Calculated properties

r2SCAN+U run on Rb₂CrF₆ [P3̄m1, No. 164] finished: atomic volume = 15.6 Å3/atom [experimental value: Rb2CrF6 (Fm-3m): volume = 17.20 Å³/atom (diffraction)]
DFT-PBE run on Sc₂RuIn [Fm3̄m, No. 225] finished: atomic volume = 19.3 Å3/atom [experimental value: Sc2RuIn (P4/mmm): volume = 19.23 Å³/atom (293 K, diffraction)]
r2SCAN+rVV10 run on NaCaSiO₃(OH) [P2₁, No. 4] finished: crystallographic density Dx = 2.83 g/cc, energy relative to the most stable decomposition products = -12 meV/atom, cohesive energy (E_coh) = 5.40 eV/atom
DFT-r2SCAN run on MoF₃ [P4/mmm, No. 123] finished: ΔEf = -2.57 eV/atom
DFT-HSE06 run on EuCuScTe₃ [Cmcm, No. 63] finished: computed smallest valence-to-conduction band separation at the same k-point = 1.02 eV, crystallographic density Dx = 6.44 g/cc
vdW-DF2 run on OH2BrCl3 [Cm] finished: crystallographic density Dx = 2.15 g/cc
DFT-r2SCAN run on Zr₃O [P6₃22, No. 182] finished: atomic volume = 18.0 Å3/atom [experimental value: Zr3O (R-3c): volume = 17.83 Å³/atom (diffraction)]
GW (G0W0 from r2SCAN) run on LuHf₂TaO₈ [Fmm2, No. 42] finished: computed VBM–CBM gap = 6.34 eV
DFT-PBE run on LaRh₄B₄ [P4₂/n, No. 86] finished: atomic volume = 12.9 Å3/atom
r2SCAN+rVV10 run on KTcF₆ [R3̄, No. 148] (remark: the magnetic order is undecided) finished: magnetic moment = 0.25 μB per atom
rev-vdW-DF2 run on α-NaOH [Cmcm, No. 63] finished: ΔEf = -1.39 eV/atom [experimental value: formation enthalpy = -425 kJ/mol (rhombic, 298 K)]
DFT-r2SCAN run on Fe2PdP [I-42m] finished: magnetic moment = 1.24 μB per atom
r2SCAN+U run on CdFeF₄ [I4₁/amd, No. 141] finished: atomic volume = 14.6 Å3/atom
r2SCAN+U run on La2CuTiO6 [P4/mmm] finished: crystallographic density Dx = 6.67 g/cc, energy relative to the most stable decomposition products = 86 meV/atom
r2SCAN+rVV10 run on Rb₂SbBrCl₄ [Cm, No. 8] finished: crystallographic density Dx = 3.37 g/cc, energy relative to the most stable decomposition products = 35 meV/atom, cohesive energy (E_coh) = 3.02 eV/atom
r2SCAN+rVV10 run on BaSr₂Cl₆ [Immm, No. 71] finished: crystallographic density Dx = 3.30 g/cc, energy relative to the most stable decomposition products = 20 meV/atom, cohesive energy (E_coh) = 4.50 eV/atom
r2SCAN+rVV10 run on NaV2O2F5 [I4/mmm] finished: largest atomic magnetic moment = 0.72 Bohr magnetons, magnetisation μ0M = 0.00 T, energy of the lowest non-ferromagnetic order relative to the ferromagnetic state = -19 meV per magnetic atom
DFT-r2SCAN run on CaCu₂O₄ [P1̄, No. 2] finished: crystallographic density Dx = 4.14 g/cc, cohesive energy (E_coh) = 4.44 eV/atom
DFT-PBEsol run on CaHg₂CdF₆ [P4/nmm, No. 129] finished: atomic volume = 15.3 Å3/atom
DFT-r2SCAN run on PdCrO₄ [Imma, No. 74] finished: magnetic moment = 0.00 μB per atom
DFT-r2SCAN run on ScCuSi [Pnma] finished: ΔEf = -0.69 eV/atom
DFT-PBE run on LiFeS₂ [I4̄2d, No. 122] finished: ΔEf = -0.76 eV/atom
DFT-r2SCAN run on Sr2CrRuO6 [R-3] finished: crystallographic density Dx = 6.02 g/cc, energy relative to the most stable decomposition products = -50 meV/atom, cohesive energy (E_coh) = 5.47 eV/atom
DFT-r2SCAN run on La₁₃Ni₂Zn₄ [Immm, No. 71] finished: magnetic moment = 0.00 μB per atom
an optimally tuned hybrid (PBE-based, with a spin-orbit correction) run on CsMg₄P₃ [P4/mmm, No. 123] finished: offset of the lowest direct gap above the band gap, calculated with the optimally tuned hybrid = 0.08 eV
DFT-r2SCAN run on Na2IrO4 [P2/c] finished: crystallographic density Dx = 4.92 g/cc, energy relative to the most stable decomposition products = 37 meV/atom, cohesive energy (E_coh) = 4.19 eV/atom
r2SCAN+rVV10 run on Cs2InAsCl6 [Fm-3m] finished: atomic volume = 30.9 Å3/atom
DFT-PBE run on Li₃MnO₄ [Pmn2₁, No. 31] finished: computed VBM–CBM gap = 1.50 eV
DFT-r2SCAN run on Nb₂Mo₃O₁₄ [Cm, No. 8] finished: ΔEf = -2.34 eV/atom
DFT-r2SCAN run on Pd₅SnP [P4/mmm, No. 123] finished: ΔEf = -0.55 eV/atom
r2SCANh run on Li2SrSiS4 [I-42m] finished: magnetic moment = 0.00 μB per atom
DFT-r2SCAN run on Mg₂Ni₃O₆(OH)₄ [P1, No. 1], no spin finished: atomic volume = 7.8 Å3/atom